Calculated properties

We ran AFQMC on cohesion (against r2SCAN) on CdMgTe₂ in P4̄m2, tetragonal and found that its cohesive energy correction ΔE_coh from AFQMC is 0.04 eV per atom.

When Ni₃Fe₇ in C2/m, monoclinic is calculated with PBEsol+DMFT at 600 K with a fixed double counting, the smaller of the magnetic-ion shares of the valence and conduction band edge states in DMFT, taken as 0 when no gap exists or a wide band sets it is 0.00 % and the DMFT average long-lived local moment per Fe atom is 2.12 μ_B.

When Hf4IrAg in P4/mmm is calculated with DFT-r2SCAN, the total magnetic moment per atom is 0.0 μB per atom.

When VTl₂F₆ in I4/mmm, tetragonal is calculated with DFT-r2SCAN, the calculated bandgap energy is 0.7 eV.

We ran DFT-r2SCAN on PtSbS in P2₁3, cubic and found that its shear elastic modulus is 39 GPa and its Young's modulus is 105 GPa.

We ran DFT-r2SCAN on Al2Se2S in Cc and found that its calculated minimum direct band gap is 3.25 eV.

When Te (P3121) is measured, the volume is 33.94 Å³/atom (diffraction). We ran DFT-r2SCAN on Te in P3̄m1, trigonal and found that its volume per atom is 35 Å3/atom.

In the lab, Ca2SiO4 (Pnma) shows a volume of 13.81 Å³/atom (diffraction). We ran r2SCAN+rVV10 on γ-Ca2SiO4 in Pnma and found that its volume per atom is 14 Å3/atom.

When CaCl2-type PtO₂ is calculated with DFT-r2SCAN, the shear elastic modulus is 99 GPa and the Young's modulus is 261 GPa.

We ran PBEsol+DMFT at 600 K with a fixed double counting, paramagnetic on RbNiAs in C2/m and found that its DMFT gap in the paramagnetic phase is 0.0 eV, its mass renormalisation factor within DMFT is 1.32, its DMFT Sommerfeld coefficient per mole of formula units is 9.1 mJ/(mol K²), its equal-time local moment from DMFT is 1.017 μ_B and its DMFT persistent local moment is 0.15 μ_B.

When GaNaTe₂ in R3̄m, rhombohedral is calculated with r2SCAN+rVV10, the volume per atom is 27 Å3/atom.

We ran r2SCAN+U on SnMnTeO₆ in P321, trigonal and found that its shear elastic modulus is 66 GPa and its Young's modulus is 173 GPa.

When Ni₂SbTe in P6̄m2, hexagonal is calculated with derived from VASP (r2SCAN) and from the RPA on formation and cohesion (on r2SCAN's orbitals), the RPA correction to the DFT formation energy is -0.035 eV per atom.

We ran DFT-PBEsol on Cu₈Rh in I4/mmm, tetragonal and found that its B0 is 181 GPa.

When Ga₄RuCo₃ in Pmmm, orthorhombic is calculated with r2SCAN+DMFT at 600 K with a fixed double counting, paramagnetic, the DMFT gap in the paramagnetic phase is 0.0 eV, the mass renormalisation factor within DMFT is 1.46, the DMFT Sommerfeld coefficient per mole of formula units is 11.0 mJ/(mol K²), the equal-time local moment from DMFT is 1.425 μ_B and the DMFT persistent local moment is 0.18 μ_B.

We ran DD-r2SCANH on Al₄B₆O₁₅ in R3, rhombohedral and found that its calculated bandgap energy is 10.1 eV.